GGA-PBE gives HfSi2O6 (space group C222) (at 4 GPa) a cell volume per atom of 16.6 Å^3/atom.

bond-order (force field) gives ordered CdSe₀.₅Te₀.₅ (space group No. 160) a cell volume per atom of 30.7 Å^3/atom.

GGA-PBE gives CsScMo2O8 (space group P-3m1) a cell volume per atom of 21.0 Å^3/atom.

SevenNet-0 (machine-learned potential) predicts that SnAg₂CSiO₇ (space group No. 11) has a cell volume per atom of 14.1 Å^3/atom.

GGA-PBE predicts that ordered Sn₀.₅Si₀.₅O₂ (space group No. 65) ((001) biaxial strain, ε = -1.5%) has a cell volume per atom of 10.0 Å^3/atom.

GGA-PBEsol gives zinc-blende cadmium(II) selenide (space group No. 216) a cell volume per atom of 28.2 Å^3/atom. In experiments on CdSe (P63mc), the volume is 28.05 Å³/atom (diffraction).

GGA-PBE predicts that Ti₃GeO₈ (space group No. 65) ((010) biaxial strain, ε = -1.2%) has a cell volume per atom of 10.2 Å^3/atom.

rigid-ion Morse (force field) predicts that rutile (titanium(IV) oxide) ((100) biaxial strain, ε = -1.5%) has a cell volume per atom of 10.3 Å^3/atom. Experimentally, unstrained TiO2 (P42/mnm) has a volume of 10.39 Å³/atom (300 K, diffraction).

r²SCAN gives GaB6P7 (space group R3m) a cell volume per atom of 12.7 Å^3/atom.

GGA-PBE gives Li3In2 (space group P-3m1) a cell volume per atom of 20.6 Å^3/atom. In experiments on Li3In2 (R-3m), the volume is 19.18 Å³/atom (diffraction).

GGA-PBE gives FePd₂AuGe₂ (space group No. 62) a cell volume per atom of 15.4 Å^3/atom.

rVV10 gives germanium disulphide (space group No. 72) a cell volume per atom of 25.9 Å^3/atom. In the lab, GeS2 (I-42d) shows a volume of 22.88 Å³/atom (diffraction).

MACE-MPA-0 (machine-learned potential) gives SnIn₃Cu₄ (space group No. 25) (+2.4% axial strain in the [001] direction) a cell volume per atom of 18.4 Å^3/atom.

SevenNet-l3i5 (machine-learned potential) predicts that ZnMg₅O₆ (space group No. 10) has a cell volume per atom of 9.7 Å^3/atom.

GGA-PBE gives NbPbSr₂O₆ (space group No. 99) a cell volume per atom of 16.0 Å^3/atom.

CHGNet 0.3.0 (machine-learned potential) predicts that Ga₂MgS₂Se₂ (space group No. 5) ((001) biaxial strain, ε = +1.5%) has a cell volume per atom of 25.2 Å^3/atom.